Computed values

- Ni3In2Bi2 [C2/m], (001) surface plane, 10.2 Å film: DFT-LDA density of states N(E) averaged over approximately EF ± 0.2 eV 0.602 states/eV per atom
- Fe4Co [C2/m], (100) surface plane, 10.5 Å film: DFT (PBEsol) (remark: doubtful) density of states N(E) averaged over approximately EF ± 0.2 eV 1.881 states/eV per atom
- TaNbAsP [Imm2]: DFT (PBEsol) density of states N(E) averaged over approximately EF ± 0.2 eV 0.170 states/eV per atom, avg. Fermi velocity vF 3.390 10⁵ m/s
- RhCo [P-6m2]: DFT (PBE) density of states N(E) averaged over approximately EF ± 0.2 eV 1.123 states/eV per atom, avg. Fermi velocity vF 3.548 10⁵ m/s, degree of spin polarisation around EF -21.23 %, Hill-averaged shear modulus GH 110.7 GPa, VRH-averaged elastic modulus E 283.6 GPa, elastic modulus C11 382.6 GPa
- AgCu2Sn [P21/m], (010) surface plane, 9.0 Å film: DFT (PBE) density of states N(E) averaged over approximately EF ± 0.2 eV 0.287 states/eV per atom
- TlIn [R-3m]: LDA (VWN) density of states N(E) averaged over approximately EF ± 0.2 eV 0.509 states/eV per atom, avg. Fermi velocity vF 11.23 10⁵ m/s
- CoCu [P-6m2], (11-20) surface plane, 6.1 Å film: DFT (PBEsol) density of states N(E) averaged over approximately EF ± 0.2 eV 1.117 states/eV per atom, highest spin moment of any atom 1.863 μ_B
- MoSi2, (001)-oriented film, about 8 Å thick: rev-vdW-DF2 density of states N(E) averaged over approximately EF ± 0.2 eV 0.519 states/eV per atom
- AcH2 [Fm-3m], (111) surface, 6.7 Å film: r2SCAN+rVV10 (remark: doubtful) density of states N(E) averaged over approximately EF ± 0.2 eV 0.550 states/eV per atom
- BaNa9 [P-6m2]: DFT (PBE) density of states N(E) averaged over approximately EF ± 0.2 eV 0.619 states/eV per atom
- Sn4Ge3 [C2/m], (001) surface plane, 6.1 Å film: r2SCAN meta-GGA density of states N(E) averaged over approximately EF ± 0.2 eV 0.334 states/eV per atom
- anti-CdI2-type Ta2C, (10-10) surface plane, 8.0 Å film: DFT (PBEsol) density of states N(E) averaged over approximately EF ± 0.2 eV 0.863 states/eV per atom
- Pt2GeSi [Pmn21], (100) surface, 5.5 Å film: DFT (PBEsol) density of states N(E) averaged over approximately EF ± 0.2 eV 0.439 states/eV per atom
- FeCoPtNi [Pmm2], (110) surface plane, 4.2 Å film: DFT (PBEsol) density of states N(E) averaged over approximately EF ± 0.2 eV 1.037 states/eV per atom, degree of spin polarisation around EF -58.88 %, highest spin moment of any atom 2.880 μ_B
- Ag2PdSn [P3m1], (11-20) surface plane, 9.2 Å film: r2SCAN meta-GGA (remark: doubtful) density of states N(E) averaged over approximately EF ± 0.2 eV 0.371 states/eV per atom
- NaBi, (110)-oriented film, about 7 Å thick ({100} on the underlying cubic axes), with Rb for the outermost Na: DFT (PBE) (remark: doubtful) density of states N(E) averaged over approximately EF ± 0.2 eV 1.075 states/eV per atom
- L12 Mg3Sn: DFT (PBEsol) density of states N(E) averaged over approximately EF ± 0.2 eV 0.403 states/eV per atom, avg. Fermi velocity vF 9.546 10⁵ m/s
- h-TiAl2, (010) surface plane, 12.2 Å film: WC density of states N(E) averaged over approximately EF ± 0.2 eV 0.476 states/eV per atom
- Ta2NbN3, (10-10)-oriented film, about 9 Å thick (on the ordered crystal's own axes), with C for the outermost N: DFT-LDA density of states N(E) averaged over approximately EF ± 0.2 eV 0.424 states/eV per atom
- Al2Ru [Fm-3m], (311) surface, 12.2 Å film: DFT (PBE) density of states N(E) averaged over approximately EF ± 0.2 eV 0.489 states/eV per atom
- Ba2PdO3, (100)-oriented film, about 10 Å thick, with Ca for the outermost Ba: DFT (PBE) density of states N(E) averaged over approximately EF ± 0.2 eV 0.276 states/eV per atom
- ScRu, (110)-oriented film, about 9 Å thick, with Al for the outermost Sc: DFT (PBE) density of states N(E) averaged over approximately EF ± 0.2 eV 1.044 states/eV per atom
- Mo [Im-3m], (001) surface, 7.9 Å film: DFT-LDA density of states N(E) averaged over approximately EF ± 0.2 eV 1.420 states/eV per atom
- dhcp K, (10-10) surface plane, 16.3 Å film: r2SCAN meta-GGA density of states N(E) averaged over approximately EF ± 0.2 eV 0.761 states/eV per atom
- TiAl [P4/nmm]: r2SCAN+rVV10 density of states N(E) averaged over approximately EF ± 0.2 eV 0.912 states/eV per atom, avg. Fermi velocity vF 2.585 10⁵ m/s
- CoAgCu [P21/m], (010) surface plane, 6.7 Å film: DFT (PBE) density of states N(E) averaged over approximately EF ± 0.2 eV 0.829 states/eV per atom, degree of spin polarisation around EF -66.59 %, highest spin moment of any atom 1.890 μ_B
- NiFe [P-6m2], (11-20) surface, 4.9 Å film: DFT (PBEsol) density of states N(E) averaged over approximately EF ± 0.2 eV 0.969 states/eV per atom, highest spin moment of any atom 2.899 μ_B
- PtSn4 [Ccce], (110) surface plane, 8.4 Å film: WC density of states N(E) averaged over approximately EF ± 0.2 eV 0.486 states/eV per atom
- TaW [Cmmm], (010) surface plane, 9.2 Å film: DFT (PBE) density of states N(E) averaged over approximately EF ± 0.2 eV 0.831 states/eV per atom
- CuAu-type NiPt: revPBE density of states N(E) averaged over approximately EF ± 0.2 eV 1.406 states/eV per atom, avg. Fermi velocity vF 3.213 10⁵ m/s, degree of spin polarisation around EF -58.76 %, highest spin moment of any atom 0.770 μ_B; vs experimental value: Ni0.5Pt0.5 (alloy, Fm-3m): ordered moment = 0.28 μB (for Ni, magnetic diffuse neutron scattering)
- RhAl, (110) film, about 8 Å thick: r2SCAN meta-GGA density of states N(E) averaged over approximately EF ± 0.2 eV 0.397 states/eV per atom
- HfCoSi, (110) film, about 8 Å thick (on the ordered crystal's own axes), with Pt for the outermost Co: r2SCAN+rVV10 density of states N(E) averaged over approximately EF ± 0.2 eV 0.705 states/eV per atom